DFT results

r2SCAN+D3(BJ) run on Bi3InS6 (space group R3m), at 0.5 GPa finished: cell volume per atom = 24.7 Å^3/atom
DFT (PBEsol) run on Hf2OCl5 (space group I4/mmm), -1% biaxial strain in the (001) plane finished: cell volume per atom = 26.4 Å^3/atom
hybrid DFT (HSE06) run on Ni8As2P (space group C2/m) finished: cell volume per atom = 11.3 Å^3/atom
DFT (PBEsol) run on YbCd2P2 (space group P-3m1) finished: cell volume per atom = 21.0 Å^3/atom
PET-MAD-S 1.6 (machine-learned potential) run on Cd3In2Al (space group Cmmm), -1.2% biaxial strain in the (001) plane finished: cell volume per atom = 22.8 Å^3/atom
WC run on ordered SrAuP0.5As0.5 (space group P-6m2) finished: cell volume per atom = 23.5 Å^3/atom
PET-OMAD-S (machine-learned potential) run on Ti3C2As (space group P63/mmc), -1% biaxial strain in the (10-10) plane finished: cell volume per atom = 11.7 Å^3/atom
HSE06+D3(BJ) run on C6H2F4O2 (space group P21/c), +2% biaxial strain in the (010) plane finished: cell volume per atom = 11.2 Å^3/atom
MACE-MPA-0 (machine-learned potential) run on Ba3HfSnO7 (space group I4mm) finished: cell volume per atom = 16.1 Å^3/atom
DFT (r2SCAN) run on Nb3Al (triniobium aluminide) (space group P4/mmm) finished: cell volume per atom = 17.4 Å^3/atom
DFT (PBEsol) run on monoclinic BaBiO3 (space group C2/m), +1.5% uniaxial strain along [001] finished: cell volume per atom = 16.4 Å^3/atom [experimental value: unstrained BaBiO3 (C2/m): volume = 16.35 Å³/atom (diffraction)]
r2SCAN+D3(BJ) run on 4Hb-TaS2 (space group P63/mmc) finished: cell volume per atom = 19.2 Å^3/atom [experimental value: TaS2 (Fmm2): volume = 35.06 Å³/atom (diffraction)]
DFT (PBEsol) run on Hg5PbS3Se3 (space group P3m1) finished: cell volume per atom = 28.5 Å^3/atom
LAK run on NbN (niobium nitride) (space group Fm-3m) finished: cell volume per atom = 11.0 Å^3/atom [experimental value: volume = 10.50 Å³/atom (diffraction)]
EAM (force field) run on Fe3PtPdNi7 (space group Pmm2) finished: cell volume per atom = 11.6 Å^3/atom
mBEEF run on isoferroplatinum (FePt3), +1.6% uniaxial strain along [111] (remark: not the ground state) finished: cell volume per atom = 14.2 Å^3/atom [experimental value: unstrained FePt3 (Pm-3m): volume = 14.42 Å³/atom (diffraction)]
DFT (r2SCAN) run on Ge6S2SeTe3 (space group Pmmm) finished: cell volume per atom = 23.8 Å^3/atom
hybrid DFT (HSE06) run on Mn3Co2IrSi6 (space group C2/m) finished: cell volume per atom = 10.7 Å^3/atom
DFT (r2SCAN) run on SrLaAgSTe2 (space group Cmcm) finished: cell volume per atom = 29.9 Å^3/atom
SevenNet-0 (machine-learned potential) run on rocksalt neptunium monosulfide, +0.8% biaxial strain in the (001) plane finished: cell volume per atom = 21.4 Å^3/atom
DFT (PBEsol) run on Ca2MoRuO6 (space group C2/m) finished: cell volume per atom = 10.9 Å^3/atom
rVV10 run on TiSn3SSe7 (space group P3m1), +0.75% biaxial strain in the (0001) plane finished: cell volume per atom = 25.8 Å^3/atom
DFT (PBEsol) run on Nb3CN2 (space group Immm) finished: cell volume per atom = 10.7 Å^3/atom
rVV10 run on C4H8N10O8 (space group P-1), at 4.5 GPa finished: cell volume per atom = 8.4 Å^3/atom [experimental value: C4H8N10O8 (P-1) at ambient pressure: volume = 9.79 Å³/atom (296 K, diffraction)]
DFT (PBEsol) run on Sc3FeO6 (space group Cmc21), no spin finished: cell volume per atom = 10.7 Å^3/atom
hybrid DFT (HSE06) run on BaAg2SiS3Se (space group Cm) finished: cell volume per atom = 24.1 Å^3/atom
r2SCAN+D3(BJ) run on n-butane (C4H10), at 4 GPa finished: cell volume per atom = 6.0 Å^3/atom
hybrid DFT (HSE06) run on La4Zn2Ga (space group R-3m) finished: cell volume per atom = 29.5 Å^3/atom
MACE-MPA-0 (machine-learned potential) run on Sc3ZnC (space group Cmcm) finished: cell volume per atom = 18.0 Å^3/atom
PET-OMat-S (machine-learned potential) run on SrPbZrVO6 (space group F-43m) finished: cell volume per atom = 13.3 Å^3/atom
DFT (r2SCAN) run on Ru7Pt (space group Fmm2) finished: cell volume per atom = 13.7 Å^3/atom
DFT (r2SCAN) run on Sn2CrTe2F2 (space group P-4m2) (remark: not the ground state) finished: cell volume per atom = 23.3 Å^3/atom